Simulation summary

We ran SevenNet-0 (machine-learned potential) on GeSi2 [P-3m1] ((0001) biaxial strain, ε∥ = +2%, ε⊥ = 0) and found that its lowest optical phonon frequency at Γ (imaginary shown as negative) is 77.48 cm⁻¹.
We ran GLLB-SC on Cs2KInI6 [Fm-3m] (+2.4% (001) biaxial strain) (remark: doubtful) and found that its directionally averaged hole effective mass (harmonic mean) is 1.432 m_0.
When cubic indium(III) arsenide [F-43m] ((001) biaxial strain, ε∥ = -4.5%, ε⊥ = 0) is calculated with MACE-MPA-0 (machine-learned potential) (remark: without LO-TO splitting), the highest phonon wavenumber at q = 0 (without LO–TO splitting) is 241 cm⁻¹. Experiment gives unstrained InAs (F-43m) a highest zone-centre phonon of 217 cm⁻¹ (at room temperature, by Raman scattering).
When ZrV2H4 [I4_1/a] is calculated with MS2, the density of states within about 0.4 eV of the Fermi energy is 0.466 states/eV per atom.
When Sc2GaAlO6 [P-6m2] (external pressure of 16 GPa) is calculated with DFT-LDA, the directionally averaged hole effective mass (harmonic mean) is 1.050 m_0.
When HfTiSi4 [Amm2] is calculated with DFT (PBEsol), the longest Hf bond length in the first coordination shell is 2.963 Å.
When Ge3P4 [P31c] is calculated with DFT (PBEsol), the volume is 21 A^3/atom.
We ran r2SCAN meta-GGA on AlCu [R-3m] ((10-10) biaxial strain, ε∥ = +1%, ε⊥ = 0) and found that its density of states within about 0.2 eV of the Fermi energy is 0.301 states/eV per atom.
We ran DFT (PBE) on InGaAlP3 [Imm2] and found that its calculated electronic band gap is 1.5 eV.
When strontium nitride chloride [R-3m] (+1% (0001) biaxial strain) is calculated with HSE06@PBE, the calculated electronic band gap is 3.0 eV.
When Ca5ZnO6 [P-6m2] ((0001) biaxial strain, ε∥ = +3%, ε⊥ = 0) is calculated with HSE06@PBE, the calculated electronic band gap is 3.6 eV.
When Sn3CGe2 [I-4m2] (+0.75% (001) biaxial strain) is calculated with DFT (PBE), the a-axis lattice constant is 4.142 Å, the unit cell dimension c is 17.58 Å, the D_calc is 5.651 g/cm^3, the nearest-neighbor distance averaged over all atoms is 2.497 Å, the smallest first-neighbour distance of germanium is 2.630 Å and the longest Ge bond length in the first coordination shell is 2.638 Å.